Calculated properties

NaBa2O2Br (space group Imm2) by r2SCAN+rVV10 => calculated smallest valence-to-conduction band separation at the same k-point 2.69 eV
K₃AuHg₂Pb₂ (space group C2/m, no. 12) by r2SCAN+rVV10 => V/N 32.5 Å^3/atom
Na2MnScO3F (space group P63mc) by r2SCAN+U => ρ 3.65 g/cm^3, E_hull (compound itself excluded from the hull) 15 meV/atom
Na₂SiH₆ (space group Fm3̄m, no. 225) by r²SCAN => ρ 1.51 g/cm^3, E_hull (compound itself excluded from the hull) -7 meV/atom, atomisation energy per atom 2.45 eV atom⁻¹
NaMn₃Te₄ (space group P6₃/mmc, no. 194) by a learned potential, on a structure that the potential relaxed and DFT didn't => volume of the MLFF-optimized structure without DFT optimization 26.14 Å^3/atom, energy of formation ΔE_f from a machine-learned interatomic potential at the geometry optimized with that potential rather than DFT -0.623 eV atom⁻¹, machine-learned force field energy above the hull of competing phases (MLFF-optimised geometry, not optimised by DFT) 24 meV/atom
Nb₂V₄BeAl (space group P4/mmm, no. 123) by r²SCAN => ρ 5.95 g/cm^3, E_hull (compound itself excluded from the hull) 105 meV/atom, atomisation energy per atom 5.00 eV atom⁻¹, density of states at the Fermi level 1.05 per eV per atom
AgAuS (space group C2/m, no. 12) by r2SCAN+rVV10 => E_f -0.07 eV atom⁻¹
MnNi₂ (space group Pnma, no. 62) by r²SCAN => V/N 11.6 Å^3/atom
Rb₂NaBiF₆ (space group Fm3̄m, no. 225) by GGA-PBE => modulus of elasticity in shear 16 GPa, modulus of elasticity 40 GPa
LiGeI₃ (space group P3m1, no. 156) by DD-r2SCANH with spin-orbit coupling => calculated E_g 2.59 eV
RbPaSe₃ (space group P6₃/mmc, no. 194) by HSE => calculated E_g 1.28 eV
Ba3Ge7S17 (space group P1) by HSEsol => E_f -0.85 eV atom⁻¹
FeCr₃S₆ (space group P1̄, no. 2) by r²SCAN => ρ 3.71 g/cm^3, E_hull (compound itself excluded from the hull) 44 meV/atom, atomisation energy per atom 4.17 eV atom⁻¹
RbTlS (space group I4̄m2, no. 119) by GGA-PBE => V/N 42.5 Å^3/atom
EuTcH₈ (space group P4/nnc, no. 126) by r²SCAN => V/N 8.6 Å^3/atom
NbW₈Mn (space group R3m, no. 160), spin polarisation off by r²SCAN => V/N 15.6 Å^3/atom
CdSb₂O₆ (space group P3̄1m, no. 162) by HSE => calculated E_g 3.53 eV [measured: optical gap = 3.48 eV (at an unstated temperature, from a diffuse-reflectance Tauc plot, on a powder)]
K₂CaH₄ (space group I4/mmm, no. 139) by r²SCAN => ρ 1.48 g/cm^3, E_hull (compound itself excluded from the hull) 28 meV/atom, atomisation energy per atom 2.30 eV atom⁻¹
α-hexacelsian (barium aluminosilicate) by r²SCAN => calculated E_g 5.58 eV
Sr₂NiTeO₆ (space group P2₁/c, no. 14) by r²SCAN => total magnetic moment per atom 0.00 μB/atom
HfONH (space group P4̄2₁m, no. 113) by r2SCAN+D4 => total magnetic moment per atom 0.00 μB/atom
U₃Co₃Sb₄ (space group I4̄3d, no. 220) by r²SCAN => E_f -0.48 eV atom⁻¹
Rb₂ZrSe₃ (space group C2/c, no. 15) by HSEsol => calculated smallest valence-to-conduction band separation at the same k-point 2.07 eV, ρ 4.08 g/cm^3, E_hull (compound itself excluded from the hull) -50 meV/atom
Sr2FeRuO6 (space group P-1) by r2SCAN+U => V/N 12.1 Å^3/atom
Lu₃Y₂P₄ (space group P3̄m1, no. 164) by GGA-PBE => max. atomic moment 0.07 μB, magnetization 0.03 T, modulus of the electron spin polarization P(E_F) 33 %, FM stabilisation energy against the most favourable competing order 5 meV per magnetic atom
RhSbTe (space group Pca2₁, no. 29) by r²SCAN => V/N 22.4 Å^3/atom
Mn₂OTe (space group P4/mmm, no. 123) by r²SCAN => V/N 17.8 Å^3/atom
double perovskite Sr₂GdRuO₆ by r²SCAN => max. atomic moment 6.82 μB, magnetization 0.00 T, FM stabilisation energy against the most favourable competing order -35 meV per magnetic atom
Ba₂Fe₆Cu₃As₇ (space group Imm2, no. 44) by r²SCAN => E_f -0.35 eV atom⁻¹
Ta₃Ru₅B₂ (space group P4/mbm, no. 127) by GGA-PBE => ρ 13.23 g/cm^3, E_hull (compound itself excluded from the hull) -73 meV/atom, atomisation energy per atom 7.59 eV atom⁻¹, density of states at the Fermi level 0.14 per eV per atom
Tl2Pd3Se4 (space group Fmmm) by r²SCAN => E_f -0.44 eV atom⁻¹
Mo₅Si₂P (space group I4/mcm, no. 140), spin polarisation off by GGA-PBE => V/N 14.2 Å^3/atom